DFT results

## ZnGaSnSb3 (R3m)
r2SCAN+rVV10 results
net spin moment: 0.00 μB per atom

## W2MoN5 (P6_3/mmc)
r2SCAN results
remark: the magnetic order is undecided
net spin moment: 0.00 μB per atom

## Ta2VO6 (P4_2/mnm)
r2SCAN+U results
average volume per atom: 11.6 Å^3/atom
expt.: volume = 11.05 Å³/atom (diffraction)

## TeO3 (P41212), (102) surface
r2SCAN results
remark: perhaps lowered by a distortion
surface energy γ: 0.12 J/m^2

## Sr4RuO6 (R-3c), (11-20) surface
r2SCAN results
surface energy γ: 0.89 J/m^2

## Cu3In3Ga2P2S6 (Cm)
a photovoltaic cell's simulation (drift-diffusion, with HSE06's gap and AMSET on r2SCAN's bands) results
laser power converter efficiency at a wavelength of 638 nm: 48.1 %
FF under 638 nm laser irradiation: 84 %
zero-bias spectral responsivity (SR) at a laser wavelength of 638 nm: 486 mA/W
open-circuit photovoltage under laser excitation at 638 nm: 1.18 V

## MgCoC (P3)
r2SCAN results
formation energy: 0.07 eV per atom

## Fe6Pd (I4/mmm)
r2SCAN results
net spin moment: 2.44 μB per atom

## Al2MoBO6 (Pnma)
r2SCAN+U results
average volume per atom: 9.2 Å^3/atom

## Ra4Bi2O9 (P-1)
r2SCAN results
crystal density: 8.68 g/cm^3
decomposition energy ΔE_d (compound minus competing phases): -15 meV per atom
cohesive energy: 4.43 eV per atom

## Sc3Zr3Si2P4S24Cl (P1)
HSE06 results
computed E_gap: 2.20 eV

## CuRuO3 (P2/m)
r2SCAN results
crystal density: 6.61 g/cm^3
decomposition energy ΔE_d (compound minus competing phases): 35 meV per atom
cohesive energy: 4.73 eV per atom
DOS at E_F: 0.24 per eV per atom

## AlBN2 (Cmc21)
r2SCAN results
computed E_gap: 2.48 eV

## Co3O2F4 (P21)
a study of an altermagnet's splitting in HSE06 (with r2SCAN's k-mesh correction) results
remark: from a coarse k-mesh
mean altermagnetic spin-splitting energy calculated with the HSE06 hybrid functional: 0.041 eV

## Fe4C (Cmmm)
r2SCAN results
formation energy: 0.14 eV per atom

## HfFe4Ge2 (P4_2/mnm)
r2SCAN results
spin-spiral stabilization energy relative to the most stable collinear configuration: 0.0 meV per magnetic atom
spin-spiral rotation angle per unit length: 0 ° per nm
angular deviation δθ from collinearity for the nearest twisted spin pair in the magnetic spiral: 0.00 °

## SrAl3B (Amm2)
r2SCAN results
crystal density: 3.05 g/cm^3
decomposition energy ΔE_d (compound minus competing phases): 34 meV per atom
cohesive energy: 4.04 eV per atom
DOS at E_F: 0.25 per eV per atom

## Li4SrIn4Ge4 (P-3m1), (10-11) surface
r2SCAN results
surface energy γ: 0.57 J/m^2

## K2I3Cl (R-3m)
derived from G0W0@HSE06 results
G0W0 correction to the HSE06 band gap: 1.84 eV

## cubic dicalcium silicide
r2SCAN results
computed E_gap: 0.78 eV
expt.: Ca2Si (Pnma): band gap = 0.9 eV (298 K)

## YVNi (P-4m2), double counting: fixed, bands: pbesol, kelvin: 600
PBEsol+DMFT at 600 K with a fixed double counting, paramagnetic results
DMFT spectral gap in the paramagnetic state: 0.0 eV
mass renormalisation factor within DMFT: 1.40
DMFT Sommerfeld coefficient per mole of formula units: 14.7 mJ/(mol K²)
largest long-time local moment (z component, paramagnetic DMFT): 0.70 Bohr magnetons
highest DMFT-calculated instantaneous local moment along the quantization axis: 2.12 Bohr magnetons

## YMnTe3 (Cmcm)
r2SCAN+rVV10 results
formation energy: -1.04 eV per atom

## OsBeSi (Pnma), (001) surface
r2SCAN results
surface energy γ: 2.31 J/m^2

## BeB9O13(OH)3 (P1)
r2SCAN results
compression modulus: 147 GPa

## ZrRuP2 (Pbcm)
r2SCAN+rVV10 results
average volume per atom: 16.1 Å^3/atom

## Ni4Pd (Cm), (312) surface
r2SCAN+rVV10 results
surface energy γ: 2.19 J/m^2

## Ni2Pd2Cu (I4/mmm), (105) surface
r2SCAN results
surface energy γ: 1.65 J/m^2

## Co4NiIr5 (P2/c)
r2SCAN results
formation energy: 0.04 eV per atom

## Mg2Zn2SiN4 (P63cm)
r2SCAN results
net spin moment: 0.00 μB per atom

## orthorhombic perovskite scandium orthoaluminate
r2SCAN results
modulus of rigidity (G): 64 GPa
Young's modulus of elasticity: 165 GPa
expt.: shear modulus = 140 GPa (perovskite, isotropic aggregate)

## Li6Mg6GaAlP8 (F-43m)
r2SCANh results
average volume per atom: 18.6 Å^3/atom

## NaMn3AlO8 (R-3m)
HSE06 results
E (HSE06): 232 GPa
shear modulus calculated with the HSE06 hybrid functional: 95 GPa
bulk modulus K at the HSE06 level: 135 GPa
specific modulus: 55.0 GPa cm³/g